Computed values

CaTa4O11 (P6322) by r2SCAN meta-GGA → cell volume per atom 12.9 Å³ per atom; vs expt.: volume 12.81 Å³/atom (diffraction)
CaGa2S4 (Imma) by r2SCAN meta-GGA → cell volume per atom 21.0 Å³ per atom; vs expt.: CaGa2S4 (P21/c): volume 22.55 Å³/atom (270 K, diffraction)
Ge2Te3 (P-31m) by optB86b-vdW → cell volume per atom 29.4 Å³ per atom
CaTh(AsO4)2 (I-4m2) by r2SCAN meta-GGA → cell volume per atom 14.0 Å³ per atom
Ag16CdZn7Si8Se32 (I-4) by r2SCANh → cell volume per atom 24.3 Å³ per atom
La15LuCu16O48 (R3) by r2SCAN+U → cell volume per atom 11.5 Å³ per atom
Ti2NbMo2 (R-3m) by r2SCAN meta-GGA → cell volume per atom 16.5 Å³ per atom
Mg16Sn7Ge8SiP32 (I-4) by r2SCANh → cell volume per atom 23.1 Å³ per atom
LuMoO4 (P-1) by r2SCAN meta-GGA → cell volume per atom 12.5 Å³ per atom
Ni47Ge17 (I4/mmm), no spin by r2SCAN meta-GGA → cell volume per atom 11.1 Å³ per atom
ScZr (P-6m2) by GGA-PBEsol → cell volume per atom 22.8 Å³ per atom
wurtzite ZnO by r2SCAN+rVV10 → cell volume per atom 11.8 Å³ per atom; vs expt.: volume 11.90 Å³/atom (298 K, diffraction)
bixbyite Y2O3 by HSE06 hybrid DFT → cell volume per atom 14.8 Å³ per atom; vs expt.: volume 14.87 Å³/atom (diffraction)
Ca5V3O12 (Pnma) by r2SCAN meta-GGA → cell volume per atom 14.0 Å³ per atom
NaSrSnNbO6 (F-43m) by r2SCAN meta-GGA → cell volume per atom 12.9 Å³ per atom
HfTe2 (P-3m1) by vdW-DF3-opt2 → cell volume per atom 29.6 Å³ per atom
Sm2Hf2O7 pyrochlore by r2SCAN meta-GGA → cell volume per atom 13.5 Å³ per atom
Cs4SBr2 (I41/amd) by r2SCAN+rVV10 → cell volume per atom 45.8 Å³ per atom
Fe2CrAl (Fm-3m), no spin by r2SCAN+rVV10 → cell volume per atom 10.9 Å³ per atom
RbMgP (P4/nmm) by HSE06 hybrid DFT → cell volume per atom 26.8 Å³ per atom
AsTe3 (R-3m) by r2SCAN meta-GGA → cell volume per atom 28.9 Å³ per atom
La3BiS6 (P21/m) by r2SCAN meta-GGA → cell volume per atom 24.9 Å³ per atom
LaCu7O12 (Im-3) by r2SCAN+U → cell volume per atom 9.7 Å³ per atom
PaVO5 (Pbcm) by r2SCAN meta-GGA → cell volume per atom 13.4 Å³ per atom